| crystal | space group | system | measured | method | remark | result |
|---|---|---|---|---|---|---|
| tetragonal iron(II) sulfide | - | isolated sheet, 5 layers | - | PBE+rVV10L | doubtful | density of states N(E) averaged over approximately E<sub>F</sub> ± 0.2 eV 0.534 states/eV per atom |
| cubic spinel zinc indate | - | - | - | DFT (PBE) | - | density 6.472 g/cc; mean nearest-neighbour distance 2.096 Å; cell length a 9.032 Å; avg. distance from Zn to its 4 NNs 2.053 Å |
| Ag<sub>12</sub>In<sub>2</sub>GaSn | I4/mmm | - | - | MACE-MPA-0 (machine-learned potential) | - | heat of formation 0.0 eV per atom |
| Pt2GeSi | - | (100) film, about 7 Å thick (on the ordered crystal's own axes), with Ti for the outermost Ge | - | DFT (PBEsol) | - | density of states N(E) averaged over approximately E<sub>F</sub> ± 0.2 eV 0.417 states/eV per atom |
| CoNiF<sub>4</sub> | Cmmm | (010) surface, 13.3 Å film | - | DFT (PBE) | - | maximum local spin moment 2.719 Bohr magnetons |
| RuFe<sub>2</sub>Ni<sub>3</sub> | P4/mmm | - | - | DFT (PBEsol) | - | density of states N(E) averaged over approximately E<sub>F</sub> ± 0.4 eV 1.052 states/eV per atom; near-E<sub>F</sub> spin polarization -22.07 %; maximum local spin moment 2.642 Bohr magnetons |
| diplatinum silicide | I4/mmm | (100) surface, 9.8 Å film | - | DFT-LDA | doubtful | density of states N(E) averaged over approximately E<sub>F</sub> ± 0.2 eV 0.429 states/eV per atom |
| AuCuIn<sub>8</sub> | C222 | - | - | PET-OMAD-S (machine-learned potential) | - | lowest optical phonon frequency at Γ (imaginary shown as negative) 25.09 cm-1 |
| Co<sub>3</sub>Ni<sub>2</sub>Si<sub>10</sub> | C2/m | (100) surface, 11.0 Å film | - | DFT-LDA | - | vacuum work function 5.1 eV |
| 4H-PbI2 | P63mc | sheet, 1 layer | - | r²SCAN+D3(BJ) | - | electron affinity 3.7 eV |
| Al<sub>5</sub>AsP<sub>2</sub>Sb<sub>2</sub> | P1 | - | - | DFT (PBE) | - | hole effective mass (harmonic mean over directions) 0.290 m_0; energy of mixing ΔE<sub>mix</sub> (reference states: Al<sub>5</sub>As<sub>3</sub>Sb<sub>2</sub> and Al<sub>5</sub>P<sub>3</sub>Sb<sub>2</sub>, both in space group C2) 0.798 meV/atom |
| ditantalum silicide | I4/mcm | (101) surface, 3.9 Å film | - | MACE-MPA-0 (machine-learned potential) | - | surface energy 2.4 J m-2 |
| CsKTl<sub>2</sub>O<sub>2</sub> | P-1 | - | - | vdW-DF2 | - | m<sub>e</sub>* 0.44 m_0 |
| Al<sub>3</sub>AsSb<sub>2</sub> | P-4m2 | neutral missing As atom, 24-atom cell, from the pure elements | - | DFT (PBE) | doubtful | formation energy 3.2 eV |
| ThRu<sub>2</sub>Ge<sub>2</sub> | I4/mmm | (100) surface, 6.4 Å film | - | r2SCAN meta-GGA | - | density of states N(E) averaged over approximately E<sub>F</sub> ± 0.2 eV 0.774 states/eV per atom |
| SiO2 | Pna21 | - | SiO2 (P3221): volume 13.03 Å³/atom (diffraction) | MACE-MPA-0+D3(BJ) (machine-learned potential) | - | volume 15 Å³ per atom |
| zinc-blende aluminum arsenide | F-43m | neutral missing Al atom, 32-atom cell | - | DFT (PBEsol) | - | mean radial shift ⟨Δr⟩ of the defect's first neighbours (negative if inward) -0.171 Å; maximum change in position of a host atom 0.171 Å |
| Mn<sub>2</sub>P<sub>2</sub>As<sub>3</sub>Cl<sub>3</sub> | P31m | isolated sheet, 2 layers | - | DFT (PBEsol) | doubtful | vacuum work function 5.7 eV |
| Sc<sub>2</sub>Sb<sub>2</sub>Se<sub>3</sub>Te<sub>3</sub> | Pm | - | - | SevenNet-0 (machine-learned potential) | - | heat of formation -0.8 eV per atom |
| Cd2SeTe | R3m | Sb substituting for Te, 1 in 7 | - | optB88-vdW | doubtful | substitutional energy 1.5 eV |
| NiFe<sub>7</sub>N<sub>2</sub> | P4/mmm | - | - | DFT (PBE) | - | cell length a 3.772 Å; cell parameter along the c axis 7.573 Å; density 7.362 g/cc; mean nearest-neighbour distance 2.042 Å; avg. distance from Ni to its 12 NNs 2.658 Å |
| beta-TaNO | - | (001) surface, 7.7 Å film | - | HSE06@PBE | - | ionization potential 7.6 eV |
| β-Ga2O3 | C2/m | (100) surface, 6.0 Å film | - | PBE+D3 | doubtful: it includes the strain energy of another functional's geometry | surface energy 0.6 J m-2 |
| Ge<sub>3</sub>Si | R3m | (11-20) surface, 6.0 Å film, hydrogen-capped | - | r2SCAN meta-GGA | - | slab thickness between the outermost non-H nuclei 3.945 Å; shortest distance between non-H atoms 2.385 Å |